Calculations on Hf2FeAu in P4/mmm with r2SCAN yield a Vzz(Hf) of 2.57 ×10²¹ V/m², a magnitude of the Hf quadrupole coupling constant of 210 MHz and a highest Hf NQR frequency of 44.9 MHz.
Calculations on HTT La2NiO4 with r2SCAN yield a minimum spin-wave velocity of 1.3 km s⁻¹.
With r²SCAN with HSE06 band edges, we obtain for a F atom occupying an O lattice site in ordered Hf0.875Zr0.125O2 in P1 (at (0.19, 0.55, 0.4) on Wyckoff site 1a, growth optimized to form this defect) an E_f(q = 0, EF = E_VBM) of 0.95 eV.
Calculations on Ba4Pt2Zn3 in C2/m with r2SCAN yield an energy above the convex hull of 80 meV per atom, a cohesive energy of the solid of 3.16 eV per atom, an electronic density of states at the Fermi level N(EF) of 0.62 per eV per atom, a γ_bare of 13.14 mJ/(mol K²) and a mass density of 6.93 g cm⁻³.
Calculations on orthorhombic W2C(010)/rhombohedral LaAlO3(0001) with r²SCAN+rVV10 (remark: this method failed a lab check: work of separation) yield a W_sep of 1.97 J m⁻².
With r²SCAN0, we obtain for CdI2-type titanium ditelluride a theoretical band gap Eg of 0.00 eV. Measurements on TiTe2 (P-3m1) find a band gap of 0 eV (metallic, no gap).
With G0W0@PBE, we obtain for Ba2V4Te3O18 in C2/c (r2SCAN-optimized structure) a theoretical min. direct gap of 4.70 eV.
With r2SCAN, we obtain for the gadolinium gold antimonide Gd5Au2Sb in I4/mcm a Vzz(Au) of -9.01 ×10²¹ V/m², an Au quadrupolar asymmetry parameter ηQ of 0.61, a magnitude of the Au quadrupole coupling constant of 119 MHz and a highest Au NQR frequency of 63.2 MHz.
Calculations on Pd4PtCu3 in Immm with r2SCAN yield a Vzz(Pt) of -3.49 ×10²¹ V/m² and a Pt quadrupolar asymmetry parameter ηQ of 0.27.
Calculations on the 197Au nuclear gamma resonance (NGR) spectrum of intermetallic Sr6PtAu2 in P21/c with r2SCAN yield a gold quadrupole splitting Δ of -0.89 mm/s, a Vzz(Au) of -8.11 ×10²¹ V/m² and an Au quadrupolar asymmetry parameter ηQ of 0.49.
With r2SCAN, we obtain for intermetallic MgAg2Au in P4/mmm a Vzz(Au) of -8.58 ×10²¹ V/m², an Au quadrupolar asymmetry parameter ηQ of 0.00, a magnitude of the Au quadrupole coupling constant of 114 MHz and a highest Au NQR frequency of 56.8 MHz.
Calculations on a Br vacancy in cubic cesium germanium bromide in Pm-3m with HSE06 (remark: By its imaginary polar vibration the perfect crystal would distort at 0 K, and these numbers are for the undistorted form) yield a (-1/+1) charge transition level above the VBM of 0.66 eV and a (-1/+1) charge transition level below the CBM of 0.21 eV.
With r2SCAN, we obtain for the hafnium iron phosphide Hf4FeP in P4/mcc a mean spins by Hirshfeld partitioning (Fe) of 1.78 μB.
With r²SCAN+rVV10, we obtain for the rubidium silver uranium telluride Rb2Ag2UTe4 in C2/m a mean Bader effective charge QB of Rb of 0.78 e, a mean Bader effective charge QB of Ag of 0.09 e, a mean Bader effective charge QB of U of 1.79 e and a mean Bader effective charge QB of Te of -0.88 e.
Calculations on the 197Au nuclear gamma resonance (NGR) spectrum of lanthanum platinum gold germanide La2Pt3AuGe4 in P-4m2 with r2SCAN yield a gold quadrupole splitting Δ of -0.62 mm/s, a Vzz(Au) of -5.84 ×10²¹ V/m² and an Au quadrupolar asymmetry parameter ηQ of 0.00.
With r²SCAN shifted to the HSE06 gap, we obtain for Sr5TaN4F2 in Amm2 a theoretical offset of the absorption onset above the band gap of 0.34 eV, a direct absorption onset at α = 10 μm⁻¹ of 1.51 eV, an optical absorption coefficient for vertical transitions at a wavelength of 589 nm of 7.5 per μm and a limiting efficiency of a 0.5-micrometre-thick solar cell based on the direct absorption spectrum of 22.3 %.
Calculations on the 197Au nuclear gamma resonance (NGR) spectrum of intermetallic Y2AuZn7 in P-4m2 with r2SCAN yield a gold quadrupole splitting Δ of -1.52 mm/s, a Vzz(Au) of -14.3 ×10²¹ V/m² and an Au quadrupolar asymmetry parameter ηQ of 0.00.
With r²SCAN+SOC, we obtain for InTe in R-3m (remark: The undoped crystal's own electrons and holes change the coefficient by 10 μV/K or more up to 10¹⁸ per cm³ at 600 K and up to 10¹⁹ at 900 K, and the second set's often at heavier doping and lower temperature too. Those values hang on the gap, and on giving electrons and holes the same relaxation time. r2SCAN usually makes a gap too narrow. HSE06 gives these bands a gap of 0.84 eV) an intrinsic S at 600 K of -33 μV/K.
With r²SCAN with HSE06 band edges, we obtain for interstitial N in wurtzite AlN in P63mc a (+2/+3) charge transition level above the VBM of 0.11 eV.
With r2SCAN, we obtain for intermetallic Ti2Nb in I4/mmm a Curie–Weiss temperature of 260 K and a maximum magnon velocity of 97 km s⁻¹.
With r²SCAN with HSE06 band edges, we obtain for a vanadium atom occupying a Nb lattice site in scheelite lanthanum niobate (at the chemical potential limit most favorable to the defect) (remark: further charges may be stable) an E_f(q = 0, EF = E_VBM) of 0.23 eV, an E_f(q = -1, EF = E_VBM) of 4.53 eV and an E_f(q = -2, EF = E_VBM) of 9.17 eV.
Calculations on the calcium vanadium oxide CaV3O5 in P21/m with r²SCAN+U shifted to the HSE06 gap yield an optical absorption coefficient for vertical transitions at a wavelength of 589 nm of 15 per μm.
Calculations on the 193Ir Mössbauer spectrum of Ca3Ir(CN)3 in P63/m with r2SCAN yield an iridium quadrupole splitting Δ of 4.46 mm/s, a Vzz(Ir) of 28.9 ×10²¹ V/m² and an Ir quadrupolar asymmetry parameter ηQ of 0.00.
With r2SCAN, we obtain for the sodium thallium iridium fluoride NaTlIrF6 in P-31c a mean Bader effective charge QB of Na of 0.91 e, a mean Bader effective charge QB of Tl of 0.94 e, a mean Bader effective charge QB of Ir of 2.15 e and a mean Bader effective charge QB of F of -0.67 e.
With r2SCAN, we obtain for KZn2(BO3)Cl2 in R32 (at 300 kelvin) an a-axis lattice thermal conductivity of 1.8 W m-1 K-1, a b-axis lattice thermal conductivity of 1.8 W m-1 K-1 and a κ_lat (c axis) of 0.93 W m-1 K-1.
With HSE06 with a spin-orbit shift, we obtain for a PbI2/WSeTe heterobilayer a theoretical bandgap of WSeTe of 1.493 eV and a theoretical bandgap of PbI2 of 2.450 eV.
Calculations on Ca2N2I in C2/c with r²SCAN shifted to the HSE06 gap yield a refractive index at 589 nm of 2.12.
With r2SCAN, we obtain for amorphous Fe-B-P (29 at.% B and 6 at.% P, balance Fe) (remark: a learned potential made the glass) a Young's modulus of 193.958 GPa.
Calculations on Rb2(N3)I in P4/mbm with r²SCAN+rVV10 and r²SCAN yield a polaron mass for electrons of 2.5 m_e.
Calculations on Ta on the Mg site in corundum-type Mg4Ta2O9 in P-3c1 (defect at 4d (1/3, 2/3, 0.31), optimal synthesis conditions for its formation) with r²SCAN with HSE06 band edges yield an energy of defect formation with the Fermi level at the gap centre of -2.06 eV.
Calculations on p-type transport in HgIn4As4Se in R3m with r²SCAN+SOC (remark: The undoped crystal's own electrons and holes change the coefficient by 10 μV/K or more up to 10¹⁹ per cm³ at 300 K, up to 10¹⁹ at 600 K and up to 10²⁰ at 900 K, and the second set's often at heavier doping and lower temperature too. Those values, of which some even have their sign reversed, hang on the gap, and on giving electrons and holes the same relaxation time. r2SCAN can close a real gap) yield a thermoelectric power (TEP) at 900 K with doping of 1e+19 per cubic centimetre of 6 μV/K.
With r²SCAN with HSE06 band edges, we obtain for Gd on Bi's site in BiGaIr2S6 in P21/m (in the growth that favours it most) an E_f(q = 0, EF = E_VBM) of 0.34 eV.